At the PBEsol level, molybdenum phosphide (P-6m2) (-0.5% uniaxial strain parallel to [11-20]) shows an intrinsic resistivity at 300 K of 10.1 uOhm cm. At the PBEsol level, face-centered cubic titanium (under biaxial strain of +1.6% in the (111) plane, other dimensions fixed) shows an intrinsic resistivity at 300 K of 39.8 uOhm cm. As measured, unstrained Ti (hexagonal) has a resistivity of 42 μΩ cm (ideal (bulk) value). At the r²SCAN level, face-centered cubic gold shows an intrinsic resistivity at 300 K of 2.9 uOhm cm. Experiment gives Au (Fm-3m) a resistivity of 2.2 μΩ cm (fcc, 300 K). According to PBEsol, WTiC2 (P-6m2) has an intrinsic resistivity at 300 K of 66.2 uOhm cm. According to r²SCAN, fcc copper has an intrinsic resistivity at 300 K of 1.7 uOhm cm. In the lab, it shows a resistivity of 1.7 μΩ cm (fcc, 293 K). According to r²SCAN, zirconium nitride (Fm-3m) (cell parameters taken from TiN) has an intrinsic resistivity at 300 K of 5.9 uOhm cm. In the lab, unstrained ZrN (cubic (A1), Fm-3m) shows a resistivity of 13.6 μΩ cm. At the r²SCAN level, K (Fm-3m) shows an intrinsic resistivity at 300 K of 3.2 uOhm cm. Measurements on K (bcc, Im-3m) find a resistivity of 7.2 μΩ cm (293.15 K). At the r²SCAN level, AlB2-type YB2 (P6/mmm) (-1% uniaxial strain along [11-20]) shows an intrinsic resistivity at 300 K of 14.3 uOhm cm. In experiments on unstrained YB2 (P6/mmm), the resistivity is 39 μΩ cm (298 K). At the r²SCAN level, C15 TaV2 (Fd-3m) (remark: doubtful) shows an intrinsic resistivity at 300 K of 115.3 uOhm cm. According to PBEsol, blue gold (AuIn2) has an intrinsic resistivity at 300 K of 7.7 uOhm cm. Measurements on AuIn2 (Fm-3m) find a resistivity of 6.3 μΩ cm (273 K). According to PBEsol, Li3In2 (R-3m) (+1.5% shear deformation between [1-100] and [0001]) has an intrinsic resistivity at 300 K of 11.5 uOhm cm. At the PBEsol level, kotulskite (PdTe) (P63/mmc) (-2.4% uniaxial strain along [0001]) shows an intrinsic resistivity at 300 K of 20.2 uOhm cm. As measured, unstrained PdTe (NiAs-type hexagonal, P63/mmc) has a resistivity of 61.7 μΩ cm (single crystal, 300 K, four-probe resistivity). At the r²SCAN level, lutetium (P63/mmc) (-2% uniaxial strain parallel to [0001]) shows an intrinsic resistivity at 300 K of 44.9 uOhm cm. In the lab, unstrained Lu (hcp, P63/mmc) shows a resistivity of 58.2 μΩ cm (298 K). At the r²SCAN level, B1 scandium antimonide (P = 1.5 GPa) shows an intrinsic resistivity at 300 K of 15.3 uOhm cm. At the PBEsol level, rock-salt NbC (Fm-3m) (+2.4% uniaxial strain along [110], other dimensions held) shows an intrinsic resistivity at 300 K of 21.1 uOhm cm. When unstrained NbC (Fm-3m) is measured, the resistivity is 51.1 μΩ cm (298 K). At the PBEsol level, TiW7 (Im-3m) shows an intrinsic resistivity at 300 K of 5.3 uOhm cm. At the PBEsol level, YLi2B2C (I4/mmm) shows an intrinsic resistivity at 300 K of 34.3 uOhm cm. According to PBEsol, Hf2Pd (I4/mmm) ((001) in-plane biaxial strain of -1%) has an intrinsic resistivity at 300 K of 16.6 uOhm cm. At the r²SCAN level, AgCuSn (F-43m) (cell parameters taken from AgCuAl) shows an intrinsic resistivity at 300 K of 3.9 uOhm cm. According to PBEsol, ordered Ta0.5Nb0.5W (P4/mmm) has an intrinsic resistivity at 300 K of 4.7 uOhm cm. According to r²SCAN, AlB2-type zirconium diboride ((10-10) in-plane biaxial strain of +0.5%) has an intrinsic resistivity at 300 K of 5.4 uOhm cm. In experiments on unstrained ZrB2 (C32, P6/mmm), the resistivity is 9 μΩ cm (293 K). At the r²SCAN level, fluorite-type niobium dihydride (+1.2% uniaxial strain parallel to [001]) shows an intrinsic resistivity at 300 K of 13.6 uOhm cm. According to PBEsol, L12 PdCu3 (Pm-3m) ((001) in-plane biaxial strain of +0.8%) has an intrinsic resistivity at 300 K of 2.7 uOhm cm. According to PBEsol, Ni3Si (Pm-3m) (+1.6% uniaxial strain along [111], other dimensions held) (remark: doubtful) has an intrinsic resistivity at 300 K of 39.3 uOhm cm. Measurements on unstrained Ni3Si (Pm-3m) find a resistivity of 93 μΩ cm (293 K).